DFT-PBEsol predicts that B19 TiAu (Pmma, No. 51) (-0.75% uniaxial strain along [010]) has a density of states within about 0.2 eV of the Fermi level of 0.977 states/eV per atom, a mean Fermi velocity of 3.190 10⁵ m/s, a spin polarisation near the Fermi level of 7.12 %, a largest spin moment on one atom of 0.395 μB, an energy relative to the unstrained cell of 0.257 meV/atom and a uniaxial stress, positive in tension of -0.559 GPa. As measured, unstrained TiAu (orthorhombic Pmma) has an ordered moment of 0.15 μB (for Ti, neutron diffraction).
revTPSS gives ScPt2Cd (Fm-3m) a density of states within about 0.2 eV of the Fermi level of 0.469 states/eV per atom and a mean Fermi velocity of 7.554 10⁵ m/s.
HSEsol gives intermetallic WNi₄Ag₃ (I4/mmm, No. 139) (on the lattice of WPt4Ag3) a density of states within about 0.2 eV of the Fermi level of 0.407 states/eV per atom.
SCAN predicts that PtO (P63mc) has a density of states within about 0.2 eV of the Fermi level of 0.633 states/eV per atom and a mean Fermi velocity of 4.333 10⁵ m/s.
SCAN+rVV10 predicts that intermetallic Pd₂Pt₂Al (I4/mmm, No. 139) (on the lattice of Pd2Au2Al) has a density of states within about 0.2 eV of the Fermi level of 1.034 states/eV per atom.
hybrid DFT (HSE06) gives intermetallic MoNi₅Al₄ (P4/mmm, No. 123) (+0.5% biaxial strain in the (001) plane) a density of states within about 0.2 eV of the Fermi level of 0.369 states/eV per atom.
MVS predicts that MnGa4 (Im-3m) (+1% biaxial strain in the (110) plane) (remark: not the ground state) has a density of states within about 0.2 eV of the Fermi level of 0.374 states/eV per atom, a spin polarisation near the Fermi level of 73.30 % and a largest spin moment on one atom of 1.137 μB. As measured, MnGa4 (Im-3m) has an ordered moment of 0.8 μB (for Mn, at 1.5 K, by neutron powder diffraction, on a polycrystal).
TM gives RhNiCuAl2 (P3m1) (at 3 GPa) a density of states within about 0.2 eV of the Fermi level of 0.478 states/eV per atom.
WC predicts that Ti2MoRh (Fm-3m) has a density of states within about 0.2 eV of the Fermi level of 0.930 states/eV per atom and a mean Fermi velocity of 3.490 10⁵ m/s.
DFT-PBEsol gives intermetallic TiCr₂Ga₅ (I4/mmm, No. 139) (remark: not the ground state) a density of states within about 0.2 eV of the Fermi level of 0.799 states/eV per atom, a spin polarisation near the Fermi level of 51.90 % and a largest spin moment on one atom of 1.583 μB.
DFT (r2SCAN) predicts that NbTi2SSe5 (P3m1) has a density of states within about 0.2 eV of the Fermi level of 0.393 states/eV per atom.
WC gives zirconium niobium indium carbide (Zr₃NbIn₂C₂) (P3m1, No. 156) a density of states within about 0.2 eV of the Fermi level of 0.365 states/eV per atom.
PBEsol+D3(BJ) gives rhombohedral LaCuO₃ (-3% uniaxial strain along [0001]) a density of states within about 0.2 eV of the Fermi level of 0.270 states/eV per atom.
WC gives Zr₄O₂SbS (P-6m2, No. 187) a density of states within about 0.2 eV of the Fermi level of 0.515 states/eV per atom.
LAK gives hexagonal iron monogermanide a density of states within about 0.2 eV of the Fermi level of 0.453 states/eV per atom, a spin polarisation near the Fermi level of 2.58 % and a largest spin moment on one atom of 2.526 μB. As measured, it has an ordered moment of 1.7 μB (hexagonal, for Fe, neutron diffraction).
hybrid DFT (HSE06) gives ZrSi₃C₂Ge₂ (P-4m2, No. 115) a density of states within about 0.2 eV of the Fermi level of 0.231 states/eV per atom.
DFT (r2SCAN) predicts that CaCo2Si2 (I4/mmm) has a density of states within about 0.2 eV of the Fermi level of 0.353 states/eV per atom, a shear modulus (Hill average) of 90.82 GPa, a Young's modulus (Hill average) of 217.5 GPa, an elastic constant C11 of 255.2 GPa, an elastic constant C12 of 78.97 GPa and an elastic constant C13 of 65.60 GPa.
DFT (r2SCAN) gives intermetallic FeCo₄Pd₂Pt₃ (Pmm2, No. 25) (at 5 GPa) a density of states within about 0.2 eV of the Fermi level of 0.691 states/eV per atom, a spin polarisation near the Fermi level of -55.33 % and a largest spin moment on one atom of 3.205 μB.
TM predicts that PtPdSi2 (R3m) has a density of states within about 0.2 eV of the Fermi level of 0.472 states/eV per atom, a mean Fermi velocity of 4.213 10⁵ m/s and an energy relative to the Fm-3m structure of -13.29 meV/atom.
hybrid DFT (HSE06) predicts that iron palladium arsenide (FePdAs) (P4/nmm, No. 129) has a density of states within about 0.2 eV of the Fermi level of 0.417 states/eV per atom, a spin polarisation near the Fermi level of -19.68 % and a largest spin moment on one atom of 3.301 μB.
DFT-PBEsol gives intermetallic Ti₂NbMo₃ (R-3m, No. 166) a density of states within about 0.2 eV of the Fermi level of 0.654 states/eV per atom, a shear modulus (Hill average) of 65.23 GPa, a Young's modulus (Hill average) of 175.8 GPa, an elastic constant C11 of 292.4 GPa, an elastic constant C12 of 158.1 GPa and an elastic constant C13 of 135.3 GPa.
PBEsol+SOC gives neodymium manganese oxide (Nd₂MnO₄) (I4/mmm, No. 139) (on the lattice of Nd2CuO4) (remark: doubtful: the average over energy may be far from the value at the Fermi level itself, and can even change the other way) a density of states within about 0.2 eV of the Fermi level of 1.638 states/eV per atom.
HSEsol gives intermetallic Ag₃RhCo₆ (P3m1, No. 156) (on the lattice of Ir3RhCo6) a density of states within about 0.2 eV of the Fermi level of 0.318 states/eV per atom, a spin polarisation near the Fermi level of -24.47 % and a largest spin moment on one atom of 2.193 μB.
optB88-vdW gives Re3S2Se2Te2 (P3m1) a density of states within about 0.2 eV of the Fermi level of 0.834 states/eV per atom.